Computed values

- millerite (NiS) in R3m: DFT-PBE formation energy -0.37 eV per atom; vs experiment: formation enthalpy -0.425 eV/atom (millerite, 298.15 K)
- TlCl in Pm-3m: DFT (r2SCAN) maximum phonon frequency at Γ with the non-analytical term correction 161 cm⁻¹, zone-centre longitudinal optic mode frequency 161 cm⁻¹; vs experiment: zone-centre LO phonon 158 cm⁻¹ (infrared reflectivity oscillator fit)
- rock salt sodium chloride in Fm-3m, at the r2SCAN geometry: DFT-PBEsol (remark: on the structure from r²SCAN) electronic dielectric constant 2.56; vs experiment: electronic permittivity 2.25 (NaCl structure, square of refractive index)
- scheelite-type CaMoO4 in I41/a: BLYP static k value 12.6; vs experiment: static permittivity 10.8 (ceramic, microwave frequency)
- AlB2-type chromium diboride: r²SCAN+D4 modulus of elasticity in shear (isotropic) 206 GPa, polycrystalline Young's modulus E 478 GPa, isotropic Poisson ratio ν 0.161, single-crystal elastic constant C11 635 GPa, single-crystal elastic constant C12 93.6 GPa, single-crystal elastic constant C13 72.9 GPa; vs experiment: shear modulus 175 GPa (single crystal, 300 K, rectangular parallelepiped resonance), Young's modulus 540 GPa, Poisson's ratio 0.206 (single crystal, 300 K, rectangular parallelepiped resonance), C11 583.7 GPa (single crystal, 300 K, rectangular parallelepiped resonance), C12 117.3 GPa (single crystal, 300 K, rectangular parallelepiped resonance), C13 119.7 GPa (single crystal, 300 K, rectangular parallelepiped resonance)
- M'-YTaO4 in P2/c: revPBE+D3 volume per atom 12.3 Å³ per atom; vs experiment: volume 12.22 Å³/atom (diffraction)
- NaCl-type strontium selenide: HSE06+D3 static k value 9.8; vs experiment: static permittivity 8.5
- Bi6Cu3S10I in Pnma: RPBE unit-cell parameter a 18.164 Å, lattice constant b 4.084 Å, cell parameter along the c axis 28.095 Å; vs experiment: a = 17.476, b = 4.008, c = 27.391 Å (296 K, diffraction, on the paper's own axes)
- Ca10Ge16B6O51 in Pba2: optB86b-vdW formation energy -2.39 eV per atom
- lithium hydroxide in P4/nmm: PBE0 formation energy -1.61 eV per atom; vs experiment: formation enthalpy -484.9 kJ/mol (tetragonal, 298 K)
- wolframite-type indium tantalate: optB88-vdW single-crystal elastic constant C33 288 GPa, single-crystal elastic constant C44 74.9 GPa, single-crystal elastic constant C66 69.1 GPa
- CsSc(SeO3)2 in Pnma, on the r2SCAN structure: HSE06 with spin-orbit coupling calculated minimum direct band gap 5.89 eV; vs experiment: optical gap 5.2 eV (298 K, UV-vis diffuse reflectance)
- terbium phosphate in I41/amd: PBE+D3 electronic dielectric constant 3.31
- lanthanum copper oxysulfide in P4/nmm: B3LYP unit-cell parameter a 4.044 Å, cell parameter along the c axis 8.770 Å; vs experiment: a = 3.994, c = 8.521 Å
- rock salt vanadium nitride in Fm-3m: AM05 unit-cell parameter a 4.067 Å; vs experiment: a = 4.129 Å (fcc)
- Dy4GaSbS9 in Aea2, at the r2SCAN geometry: r²SCAN+U, with Dy³⁺ and U = 5 eV calculated electronic band gap 2.50 eV; vs experiment: band gap 2.58 eV (orthorhombic)
- barium magnesium fluoride in Cmc21: revPBE+D3 bulk modulus B 55 GPa; vs experiment: bulk modulus 60.65 GPa (orthorhombic, 293 K, adiabatic, Hill average of single-crystal constants, ultrasonic pulse)
- AgAlTe2 in I-42d: vdW-DF-cx volume per atom 30.2 Å³ per atom; vs experiment: volume 29.31 Å³/atom (diffraction)
- L21 Cu2MnAl: revPBE unit-cell parameter a 5.981 Å; vs experiment: a = 5.949 Å (L21, 298 K)
- β-potassium hexafluoroaluminate: optB88-vdW unit-cell parameter a 13.297 Å, cell parameter along the c axis 8.597 Å
- alpha-bismuth triborate in C2: HSE06+D3 formation energy -2.23 eV per atom
- Fe2MnGa in Fm-3m: r²SCANh volume per atom 13.4 Å³ per atom
- calcite-type iron borate: RPBE calculated minimum direct band gap 0.93 eV
- α-beryllium hydride in Ibam: rVV10 single-crystal elastic constant C33 90.3 GPa, single-crystal elastic constant C44 30.7 GPa, single-crystal elastic constant C66 22.8 GPa
- tetragonal spinel manganese(II,III) oxide: r²SCAN+rVV10, under hydrostatic pressure bulk modulus B 147 GPa; vs experiment: bulk modulus 137.4 GPa
- red lead in P42/mbc: BLYP volume per atom 21.0 Å³ per atom; vs experiment: volume 18.20 Å³/atom (293 K, diffraction)
- marcasite FeTe2 in Pnnm: OFR2 unit-cell parameter a 5.205 Å, lattice constant b 6.194 Å, cell parameter along the c axis 3.851 Å; vs experiment: a = 5.26 Å (ε, oP6, on the paper's own axes)
- rubidium tetrachloroaurate in C2/c: DFT (r2SCAN) calculated minimum direct band gap 2.24 eV
- wolframite-type iron tungstate: rev-vdW-DF2 (remark: in its own antiferromagnetic order) net magnetic moment μ 0.00 μ_B/atom
- copper diphosphide in P21/c, at the r2SCAN geometry: TASK calculated electronic band gap 1.19 eV; vs experiment: band gap 1.51 eV (optical absorption edge at room temperature)
- beta′-MgAg: DFT (r2SCAN) unit-cell parameter a 3.304 Å; vs experiment: a = 3.287 Å (CsCl type (B2))
- zinc-blende GaSb in F-43m: optB88-vdW unit-cell parameter a 6.203 Å; vs experiment: a = 6.095 Å (diamond-like)